Calculated properties

Sc2ZnGa5 in Pbam | DFT (r2SCAN) | volume: 16.6 Å³/atom
Pt<sub>2</sub>Ga<sub>3</sub> in P-3m1 | DFT (r2SCAN) | volume: 16.4 Å³/atom [experiment: volume = 15.95 Å³/atom (diffraction)]
NiIrO4 in P2/c, (110) surface, slab: large | RPBE | adsorption energy of CO by RPBE: -2.103 eV
Al<sub>48</sub>Ge<sub>11</sub>O<sub>94</sub>(CO<sub>2</sub>) in C2/m | DFT (r2SCAN) | volume: 9.9 Å³/atom
Sr<sub>7</sub>SnTa<sub>32</sub>O<sub>88</sub> in P312 | DFT (r2SCAN) | volume: 13.1 Å³/atom
Mo2CuAl5 in P4/mmm | DFT (r2SCAN) | formation energy: -0.31 eV/atom
La<sub>3</sub>ScO in Pm-3m, (2 1 1) slab | r2SCAN+rVV10 | surface energy: 1.21 J/m2
Sb<sub>2</sub>TeS<sub>2</sub> in R-3m | optB86b-vdW | density: 5.36 g/cm³ | energy above competing phases: 91 meV/atom
Li2Mn3F8 in P-1 | r2SCAN+U | volume: 11.7 Å³/atom
Al<sub>15</sub>Sn<sub>8</sub>TcO<sub>32</sub> in P1 | DFT (r2SCAN) | largest atomic moment: 2.09 μB | magnetisation: 0.06 T
La<sub>3</sub>PaO<sub>7</sub> in Cmcm | hybrid DFT (HSE06) | computed band gap: 4.82 eV
Ir3Si5 in P21/c, neutral Ir vacancy, Ir-rich | DFT (r2SCAN) | formation energy: 4.16 eV
Hf2VAl3 in R-3m | DFT (r2SCAN) | magnetic moment: 0.00 μB/atom
Ag<sub>3</sub>TeSe<sub>4</sub> in Cmmm | r2SCAN+rVV10 | magnetic moment: 0.00 μB/atom
Sr<sub>4</sub>HfO<sub>6</sub> in R-3c | an optimally tuned hybrid with spin-orbit coupling | computed band gap: 6.20 eV
Y<sub>3</sub>Ga<sub>5</sub>O<sub>12</sub> garnet | DFT (r2SCAN) | formation energy: -2.82 eV/atom